First-principles data

| Formula | Space group | System | Method | Remark | Result | experiment |
|---|---|---|---|---|---|---|
| Sr2Fe2OSe2F2 | I4/mmm | under 12 GPa | DFT (PBEsol) | - | average volume per atom 13.9 A^3/atom | - |
| VSi2 | Fddd | -1% biaxial strain in the (100) plane | HSE06 hybrid DFT | - | DOS near EF (about ±0.2 eV) 0.264 states/eV per atom; total energy per atom referenced to zero strain 3.687 meV per atom; mean in-plane stress σ∥ (positive = tensile) -4.848 GPa | - |
| YV2Ga2 | I4/mmm | under 5 GPa | r2SCAN+SOC | - | DOS near EF (about ±0.2 eV) 0.874 states/eV per atom | - |
| IrPTe | Pmn21 | - | r2SCAN meta-GGA | - | electron effective mass 0.46 m₀ | - |
| AuNi2Si | I4/mcm | - | DFT (PBEsol) | - | formation energy -0.28 eV atom⁻¹ | - |
| NaScAg2Cl6 | R3 | +0.75% biaxial strain parallel to (0001) | DD-RSH-CAM | - | calculated electronic band gap 6.31 eV | - |
| M'-type YTaO4 | - | [010]–[100] shear strain: +3% | optB88-vdW | - | calculated min. direct gap 4.476 eV | unstrained YTaO4 (C2/c): band gap = 5.0 eV (transmittance) |
| ilmenite-type NaMnCl3 | - | - | HSE06 hybrid DFT | - | lattice parameter a 6.628 angstrom; lattice parameter c 18.74 angstrom; theoretical density 2.575 g/cm^3; mean nearest-neighbour distance 2.575 angstrom; smallest first-neighbour distance of chlorine 2.530 angstrom; distance from Cl to its farthest first-shell neighbor 2.915 angstrom | a = 6.591, c = 18.627 Å (diffraction), density = 2.62 g/cm³ (ilmenite type, 293 K, immersion in toluene) |
| ordered In0.25Ga0.5Al0.25As | R3m | - | DFT (PBEsol) | - | formation energy -0.29 eV atom⁻¹ | - |
| L11 PtCu | R-3m | +3% biaxial strain parallel to (11-20) | r2SCAN meta-GGA | - | lowest optical-branch frequency at the BZ center (negative for an imaginary mode) 93.75 cm⁻¹ | - |
| K2YBiSe2S2 | P2/m | - | r2SCAN meta-GGA | - | theoretical density 4.389 g/cm^3; mean nearest-neighbour distance 2.933 angstrom; lattice parameter a 7.256 angstrom; unit-cell parameter b 4.153 angstrom; lattice parameter c 7.876 angstrom; angle between the a and c axes of the conventional cell 107.5 deg | - |
| Li2MgSnSe4 | I-4 | - | DFT (PBEsol) | - | calculated electronic band gap 1.76 eV | Li2MgSnSe4 (orthorhombic diamond-like, Pmn21): band gap = 2.62 eV (powder, 300 K, UV-vis-NIR diffuse reflectance) |
| ZrRu2Ge | P4/mmm | - | DFT-LDA | - | calculated electronic band gap 0.00 eV | - |
| In2BiSbTe4 | P2/m | - | DFT-LDA | - | lowest optical-branch frequency at the BZ center (negative for an imaginary mode) 35.60 cm⁻¹ | - |
| ordered In0.5Ga0.5As | Cm | - | GW (G0W0@HSE06) | - | calculated electronic band gap 0.95 eV | In0.5Ga0.5As (alloy, F-43m): band gap = 0.81 eV |
| ZrTeS4 | P2/m | - | SOGGA11-X | - | calculated electronic band gap 2.99 eV | - |
| Y4SeS3Te2 | C2 | - | DFT-LDA | doubtful: it includes the strain energy of another functional's geometry | enthalpy of mixing ΔH_mix from the Immm end members Y2Se2Te and Y2S2Te 4.001 meV per atom | - |
| ordered Sr0.5Ca0.5Sc2O4 | F-43m | - | MACE-MPA-0 (machine-learned potential) | - | formation energy -3.50 eV atom⁻¹ | - |
| CuNO3 | R-3c | - | SevenNet-l3i5 (machine-learned potential) | - | lowest optical-branch frequency at the BZ center (negative for an imaginary mode) -57.28 cm⁻¹ | - |
| Sn4Ge7Si | P3m1 | -2% biaxial strain parallel to (0001) | WC | - | DOS near EF (about ±0.4 eV) 0.174 states/eV per atom | - |
| ordered Cs1.5Rb0.5AuAs | Pm | - | r2SCAN+SOC | - | calculated min. direct gap 1.122 eV | - |
| LuSbBr6 | C2 | - | rVV10 | - | average volume per atom 33.6 A^3/atom | - |
| K2PtSe2 | Immm | [100]–[010] shear strain: +1.5% | r2SCAN meta-GGA | - | mean nearest-neighbour distance 2.831 angstrom; smallest first-neighbour distance of potassium 3.344 angstrom; distance from K to its farthest first-shell neighbor 4.292 angstrom | - |
| AgTeO | P1 | - | DFT-LDA | - | calculated electronic band gap 0.62 eV | - |
| InB3P3As | P3m1 | - | DFT (PBEsol) | - | average volume per atom 15.2 A^3/atom | - |
| CrN | P-62m | - | HSE06 hybrid DFT | - | average volume per atom 8.8 A^3/atom | CrN (Fm-3m): volume = 8.92 Å³/atom (diffraction) |
| Sc2Co | I4/mcm | - | PET-OMat-S (machine-learned potential) | - | formation energy -0.26 eV atom⁻¹ | formation enthalpy = -80.09 kJ/mol (powder, direct synthesis calorimetry) |
| CaYPt2 | P4/mmm | +1.5% uniaxial deformation along [001], cell otherwise fixed | PET-OMat-S (machine-learned potential) | - | total energy per atom referenced to zero strain 1.613 meV per atom; uniaxial stress (tension positive) 1.595 GPa | - |
| BSi2P | I-42d | - | HSE06 hybrid DFT | doubtful: it includes the strain energy of another functional's geometry | formation energy -0.20 eV atom⁻¹ | - |
| ZrWFe2 | P4/mmm | - | r2SCAN meta-GGA | - | average volume per atom 14.9 A^3/atom | - |
| SnGe2S6 | C2/c | - | r2SCAN meta-GGA | doubtful | mh* (harmonic average over directions) 1.498 m₀ | - |
| NaOsO3 | R-3c | - | HSE06 hybrid DFT | - | largest atomic spin magnetic moment 1.430 μB | NaOsO3 (perovskite, Pnma): ordered moment = 1 μB (for Os) |